Simulation summary

r2SCAN+rVV10 predicts that monoclinic Ti2O3(C2O4) (space group C2/m, #12) has a static εr of 17.9.
r2SCAN+rVV10 predicts that rhombohedral TlIO3 (space group R3m, #160) has a static εr of 22.6.
r²SCAN predicts that pseudowollastonite-type BaGeO3 (space group C2/c, #15) has a static εr of 8.3.
r2SCAN+rVV10 gives tetragonal Ag2GaBSe4 (space group I-4, #82) a static εr of 10.6.
r2SCAN+rVV10 gives brannerite-type CdV2O6 (space group C2/m, #12) a static εr of 20.2.
r2SCAN+rVV10 predicts that monoclinic LiAl(CN2)2 (space group C2/m, #12) has a static εr of 9.2.
r²SCAN gives monoclinic ordered CuGa0.5Al0.5SeS (space group C2, #5) a static εr of 9.5.
r2SCAN+rVV10 predicts that trigonal Ra2SrCl6 (space group P-3m1, #164) has a static εr of 7.1.
r2SCAN+rVV10 predicts that monoclinic ZrSnS4 (space group P2/m, #10) has a static εr of 31.2.
r2SCAN+rVV10 predicts that TlPb2SbTe4 (space group Cmmm) has a static εr of 238.0.
r²SCAN gives LiIrSe2 (space group P-3m1) a static εr of 16.6.
r²SCAN predicts that rhombohedral Li3SbS3 (space group R3m, #160) has a static εr of 10.0.
r2SCAN+D4 predicts that rhombohedral Li4SeBr2 (space group R3m, #160) has a static εr of 7.0.
r2SCAN+rVV10 gives orthorhombic ReTc5Sn2As12 (space group Cmc2_1, #36) a static εr of 37.2.
r²SCAN gives orthorhombic FrTaB2O6 (space group Pmn2_1, #31) a static εr of 13.6.
r²SCAN predicts that rhombohedral NaTaO3 (space group R3c, #161) has a static εr of 85.8. Experimentally, NaTaO3 (Pnma) has a static permittivity of 113.8 (polycrystal, microwave measurement at 3.52 GHz).
r²SCAN gives CsTaB2O6 (space group Cm) a static εr of 19.9.
r2SCAN+D4 predicts that monoclinic Ge2P2S6 (space group P2_1/c, #14) has a static εr of 11.8.
r2SCAN+rVV10 gives cubic Li2CuAs (space group F-43m, #216) a static εr of 21.8.
r²SCAN predicts that DyB3O6 (space group C2) has a static εr of 5.8.
r2SCAN+D4 gives orthorhombic NbCO4 (space group Cmm2, #35) a static εr of 17.8.
r²SCAN predicts that t-ZrO2 has a static εr of 55.3. Experiment gives it a static permittivity of 26 (tetragonal, ceramic, 298 K, at 100 kHz).
r²SCAN predicts that Ruddlesden–Popper Sr3Ti2O7 (space group I4/mmm) has a static εr of 132.9. Experiment gives it a static permittivity of 58 (ceramic, microwave frequency).
r2SCAN+rVV10 predicts that rhombohedral NaSn4(PO4)3 (space group R3c, #161) has a static εr of 8.4.